Computed values

When Mn5SiB2 (I4/mcm) is calculated with r2SCAN, the volume is 10.1 Å³/atom.
When intermetallic Rh₃Zn₅ (Cmmm, orthorhombic) is calculated with r2SCAN, the volume is 13.4 Å³/atom.
We ran r2SCAN on MgTi₃N (magnesium titanium nitride) (Pm-3m, cubic) and found that its volume is 14.6 Å³/atom.
When LiAgGa₂Se₄ (lithium silver gallium selenide) (I-4, tetragonal) is calculated with r²SCAN+rVV10, the volume is 23.7 Å³/atom.
We ran r2SCAN on Ag₃SbO₄ (P-3m1, trigonal) and found that its volume is 15.9 Å³/atom.
When yttrium sesquichloride (C2/m, monoclinic) is calculated with r2SCAN, the volume is 26.3 Å³/atom.
When MgTeO4 (P2/c) is calculated with r2SCAN, the volume is 11.0 Å³/atom.
When ordered Zr₀.₅Ti₀.₅Cr₂ (P-3m1, trigonal) is calculated with PBEsol, the volume is 13.8 Å³/atom.
When LiZrAs (P4/nmm) is calculated with r2SCAN, the volume is 17.0 Å³/atom.
When MgNiAs₂O₆ (P1, triclinic) is calculated with r²SCAN+U, the volume is 12.2 Å³/atom.
When quadruple perovskite calcium copper titanate is calculated with r2SCAN, the volume is 10.1 Å³/atom. Experimentally, it has a volume of 10.01 Å³/atom (diffraction).
When intermetallic BaPdSn₃ (I4mm, tetragonal) is calculated with r2SCAN, the volume is 27.3 Å³/atom.